First-principles data

PBEsol+DMFT predicts that Ni₂AuZn in Pmmn, no. 59 has a max. long-lived d moment (PM state) of 0.186 μ_B, a maximum short-time (τ = 0) d-shell moment of 0.967 μ_B and a quasiparticle mass enhancement 1/Z of 1.767.

r²SCAN+rVV10 gives WTiO4 in Pmc21 an electronic density of states near the Fermi level (within about 0.4 eV) of 0.463 states/eV per atom.

HSE06@PBE gives a Se_Te (q = 0) center in Cd₂SeTe in P4̄m2, no. 115 (periodic cell with 32 atoms) a computed largest eigenvalue gap in the neighborhood of the Fermi level of 1.108 eV and a computed highest occupied to lowest unoccupied eigenvalue gap of 1.108 eV.

DFT (PBEsol) predicts that Ca₂CuFeO₃Se in P4/nmm, no. 129 has a lowest optical-branch frequency at the BZ center (negative for an imaginary mode) of 35.00 1/cm.

DFT-LDA gives an Ir_Zn center in cubic zinc selenide (site fraction 1/16) a cell spin magnetic moment of 3 μ_B and a maximum local spin moment of 1.441 μ_B.

r²SCAN+rVV10 gives Ba₄GeBr₄ in C2/m, no. 12 a computed largest eigenvalue gap in the neighborhood of the Fermi level of 0.537 eV and a computed highest occupied to lowest unoccupied eigenvalue gap of 0.537 eV.

OFR2 gives LaYCo₂ in Amm2, no. 38 an electronic density of states near the Fermi level (within about 0.2 eV) of 0.974 states/eV per atom and a mean Fermi speed of 1.762 10⁵ m/s.

r2SCAN meta-GGA gives the (110) facet of MoRh₂Zn in P4/mmm, no. 123 (7.9 Å thick) an electronic density of states near the Fermi level (within about 0.2 eV) of 0.719 states/eV per atom.

HSE06+D3 predicts that MgI2 in P3m1 has an atomic volume of 35 Å³/atom. Measurements on MgI2 (P-3m1) find a volume of 34.18 Å³/atom (150 K, diffraction).

DFT (PBEsol) predicts that TaIr in Pmma, no. 51 has an electronic density of states near the Fermi level (within about 0.4 eV) of 0.766 states/eV per atom.

rVV10 predicts that an ultrathin sheet of cobalt(II) hexafluoroantimonate (CoSb₂F₁₂) in P1̄, no. 2 (number of layers: 2) has a VBM depth below vacuum of 8.2 eV.

r2SCAN meta-GGA predicts that an ultrathin sheet of AgBrCl in Cm, no. 8 (number of layers: 4) has an electronic density of states near the Fermi level (within about 0.2 eV) of 0.719 states/eV per atom.

r2SCAN meta-GGA predicts that Sc₈Pt₆SnGe in Fmm2, no. 42 has a crystallographic density Dx of 9.257 g/cm^3, a mean nearest-neighbour distance of 2.723 angstrom, a cell parameter a of 6.938 angstrom, a cell parameter along the b axis of 8.712 angstrom, a c-axis lattice parameter of 20.43 angstrom and an average nearest-neighbor distance around Ge (CN = 9) of 2.857 angstrom.

DFT (PBEsol) predicts that CrMnRuAs in F4̄3m, no. 216 (remark: doubtful) has a B0 of 209 GPa.

HSE06 hybrid DFT gives a Fe_Co center in TiCoSi in P6̄2m, no. 189 (site fraction 1/9) an electronic density of states near the Fermi level (within about 0.4 eV) of 0.341 states/eV per atom.

vdW-DF3-opt2 gives Ca₂NbN₃ in C2/c, no. 15 a mh* (harmonic average over directions) of 0.581 m₀.

r2SCAN meta-GGA predicts that a V_W (q = 0) center (site 1 of 3) in W₃MoS₃Te₅ in P1, no. 1 (periodic cell with 24 atoms) has a computed highest occupied to lowest unoccupied eigenvalue gap of 0.000 eV.

rVV10 predicts that a V_Se (q = 0) center (site 2 of 5) in Zr₄SnSe₅Te₅ in P3m1, no. 156 (periodic cell with 45 atoms) has an electronic density of states near the Fermi level (within about 0.4 eV) of 0.424 states/eV per atom.

r²SCAN+D3(BJ) gives TiGeTe₆ in C2/m, no. 12 an atomic volume of 30 Å³/atom.

DFT (PBEsol) predicts that Cd₃Mg₂ZnSe₅Te in Cm, no. 8 has an atomic volume of 28 Å³/atom.

EAM (force field) gives MoNi5 in P-62m a G_VRH of 48.51 GPa, a Young's modulus (Voigt–Reuss–Hill average) of 131.4 GPa, a C11 of 245.6 GPa, a C12 of 160.0 GPa, a C13 of 73.93 GPa and a C33 of 258.4 GPa.

vdW-DF predicts that the (100) facet of Zr₅In in Cmmm, no. 65 (8.8 Å thick) has a work function φ of 3.3 eV.

MACE-MPA-0 (machine-learned potential) predicts that HfTaCrN₃ in C2/m, no. 12 has a ΘD (elastic) of 391.0 K.

r2SCAN meta-GGA predicts that ZnCd₅Be₂S₄Te₄ in Cm, no. 8 has an average electron effective mass of 0.17 m₀.

r2SCAN meta-GGA predicts that an ultrathin sheet of platinum diselenide (PtSe₂) in R3̄m, no. 166 (number of layers: 3) has an electron affinity χ of 4.6 eV.

r²SCAN+rVV10 predicts that a S_O center in LiLa₂FeO₆ in R3̄, no. 148 (site fraction 1/24) (remark: not the ground state) has a computed largest eigenvalue gap in the neighborhood of the Fermi level of 0.956 eV and a computed highest occupied to lowest unoccupied eigenvalue gap of 0.956 eV.

r²SCAN+rVV10 predicts that the (100) facet of CaNi₂O₅ in Pmmn, no. 59 (5.4 Å thick) has a magnetization M of 0.2 μ_B/atom.

DD-PBE0 gives a V_Si (q = 0) center (site 3 of 3) in silica (SiO₂) in P1, no. 1 (periodic cell with 48 atoms) a computed largest eigenvalue gap in the neighborhood of the Fermi level of 9.911 eV and a computed highest occupied to lowest unoccupied eigenvalue gap of 9.911 eV. Measurements on undoped SiO2 (quartz, P3121) find a band gap of 9.0 eV (approximate).

DFT (PBEsol) gives Sr₂AcYO₄I₂ in Amm2, no. 38 a G_VRH of 14.56 GPa, a Young's modulus (Voigt–Reuss–Hill average) of 38.84 GPa, a highest Gamma-point phonon wavenumber of the calculated cell of 594.5 1/cm, a νH of 0.334, a longitudinal sound velocity vl (polycrystalline) of 3.200 km s⁻¹ and a transverse acoustic velocity vT in polycrystalline form of 1.597 km s⁻¹.

HSE06 hybrid DFT predicts that the (010) facet of In₂Al₂PSb₃ in Cm, no. 8 (6.6 Å thick) has a surface energy γ of 0.6 J m⁻².

r2SCAN meta-GGA gives a V_K (q = 0) center (site 1 of 2) in K₃HfNb₂O₉ in P3̄m1, no. 164 (30-atom supercell, referenced to the pure elements) an E_form of 5.2 eV.

GAM predicts that a Cl_Se center (next to 2 Cu and 2 Rh) in Cu₂RhSe₄ in P2/m, no. 10 (site fraction 1/16) has a substitution energy of -0.9 eV.